Calculations on the (11-20) face of GaSbP6 [R3m, rhombohedral] (14.5 Å thick layer) with PBEsol yield a specific surface energy of 0.4 J/m^2. Calculations on the (100) face of Ba2Sb [I4/mmm, tetragonal] (7.9 Å thick layer) with LDA yield an electronic density of states near the Fermi level (within about 0.2 eV) of 0.626 states/eV per atom. With PBEsol, we obtain for the (101) face of NiRu [P4/mmm, tetragonal] (10.6 Å thick layer) a WF of 5.2 eV. Calculations on a N dopant on an O site (N_O) (site 3 of 8) in SiO2 [P1, triclinic] (1 out of 16) with r2SCAN yield a total magnetization of the cell of 1 μ_B and a highest spin magnetic moment among all atomic sites of 0.545 μ_B. With r2SCAN, we obtain for a Mn dopant on a Si site (Mn_Si) in Ge6SiC [P3m1, trigonal] (1 out of 4) (remark: doubtful: it includes the strain energy of another functional's geometry) a substitution energy of 1.4 eV. As measured, AgCl (Fm-3m) has a volume of 21.33 Å³/atom (diffraction). Calculations on rocksalt AgCl with PBEsol yield a V/N of 20 Å³/atom. Calculations on the (11-20) surface of In2CTe [R3m] (8.0 Å film) with PBE yield an ionization potential of 4.9 eV. Calculations on the (100) face of O'3-NiNaO2 [C2/m, monoclinic] (7.5 Å thick layer) with optB88-vdW yield a net spin moment of 0.2 μ_B/atom. With PBE, we obtain for a neutral Co monovacancy (V_Co) in CoTiSi [P31m, trigonal] (27 atoms/cell) an average outward displacement of the defect's nearest neighbors of 0.004 angstrom and a displacement d_max of the most displaced host atom of 0.090 angstrom. Experimentally, the (110) surface of GaAs (F-43m) has an ionisation energy of 5.5 eV (zinc blende, single crystal, (110) face, cleaved in UHV). With revTPSS, we obtain for the (110) face of cubic GaAs (10.0 Å thick layer) an ionization potential of 4.9 eV. In the lab, Al2O3 (C2/m) shows a band gap of 7.4 eV (θ). With PBEsol+D3, we obtain for θ-Al2O3 [C2/m] a theoretical band gap of 4.2 eV. With PBEsol, we obtain for the (001) face of CaSrSi [Pnma, orthorhombic] (4.5 Å thick layer) a specific surface energy of 0.5 J/m^2. Calculations on NiFe3Sb7As [Pm, monoclinic] with PET-OMat-S (machine-learned potential) yield a bulk modulus of 88 GPa. With PET-OMat-S (machine-learned potential), we obtain for the (110) face of BC8 Ge (7.4 Å layer with hydrogen surface passivation) a surface formation energy with respect to the bulk and H2 molecules of 0.325 J/m^2. Calculations on the (010) surface of ZrTiSi2 [Pmc21] (15.5 Å film) with SevenNet-l3i5 (machine-learned potential) yield a specific surface energy of 2.0 J/m^2. With SCAN, we obtain for a P dopant on an As site (P_As) (site 2 of 4) in Al2Ga3As4Sb [Cm, monoclinic] (1 out of 12) a theoretical highest occupied to lowest unoccupied eigenvalue gap of 0.000 eV. With HSE06, we obtain for the (10-10) face of Sn2PbSSe2 [P-3m1, trigonal] (3.6 Å thick layer) a theoretical minimum vertical band gap of 0.727 eV. With PBE+D3(BJ), we obtain for a nanosheet of RhAsI [P3m1, trigonal] (1 ML) an E_f of -0.1 eV per atom. Calculations on the (001) face of VTa2C3 [Immm, orthorhombic] (9.2 Å thick layer) with r2SCAN yield a WF of 3.8 eV. Calculations on the (100) face of Ag3PS4 [Pmn2_1, orthorhombic] (11.3 Å thick layer) with PBE (remark: doubtful: it includes the strain energy of another functional's geometry) yield a specific surface energy of 0.2 J/m^2. Calculations on a neutral Al monovacancy (V_Al) (site 2 of 3) in Al5InN6 [R3, rhombohedral] (24 atoms/cell) with HSE03 yield a theoretical largest Eg near the Fermi energy of 1.592 eV, a theoretical highest occupied to lowest unoccupied eigenvalue gap of 0.641 eV, a total magnetization of the cell of 3 μ_B and a highest spin magnetic moment among all atomic sites of 0.572 μ_B. With PBEsol, we obtain for the (11-20) surface of BiPd [P63/mmc] (4.3 Å film) (remark: doubtful) an electronic density of states near the Fermi level (within about 0.2 eV) of 0.567 states/eV per atom. Calculations on AlB5N6 [P-62m, hexagonal] with rev-vdW-DF2 yield a V/N of 10 Å³/atom. With r2SCAN, we obtain for a neutral As monovacancy (V_As) (site 3 of 5) in Al6PAs5 [Cm, monoclinic] (24-atom host supercell, chemical potentials taken from the elemental phases) (remark: doubtful: it includes the strain energy of another functional's geometry) a defect formation enthalpy ΔHf of 4.2 eV. Calculations on a slab model of the (001) surface of AgZr2 (approximately 12 Å thick, with Hf on the outermost Zr sites) with optB86b-vdW yield an electronic density of states near the Fermi level (within about 0.2 eV) of 1.552 states/eV per atom. Calculations on Pb substituting for Ga in MgScGaO4 [R3m] (1 in 4) with LDA (remark: doubtful) yield a total magnetization of the cell of 0.116 μ_B and a highest spin magnetic moment among all atomic sites of 0.026 μ_B. Calculations on 1T-TiTe2 with PBE+D3(BJ) yield an electronic density of states near the Fermi level (within about 0.4 eV) of 0.495 states/eV per atom. Calculations on the (11-20) face of CoRu [R-3m, rhombohedral] (6.5 Å thick layer) with PBEsol (remark: not the ground state) yield a mean distance to the closest neighbouring atom of 2.450 angstrom, an extent of the slab's atomic coordinates along the surface normal of 4.981 angstrom and a shortest interatomic contact of 2.398 angstrom. Calculations on SnZnMgO4 [Pmc2_1, orthorhombic] with MACE-MPA-0+D3(BJ) (machine-learned potential) yield a V/N of 12 Å³/atom. With r2SCAN, we obtain for a Ge dopant on an Al site (Ge_Al) (11-fold site) in Al3Pt2 [P-3m1, trigonal] (1 out of 18) a substitution energy of 1.5 eV. Calculations on TiMoFe2 [P4/mmm] with LDA yield a net spin moment of 0.4 μ_B/atom. With PET-MAD-S 1.6 (machine-learned potential), we obtain for ordered Mg0.5Cd0.5Se [P3m1, trigonal] an E_f of -1.1 eV per atom.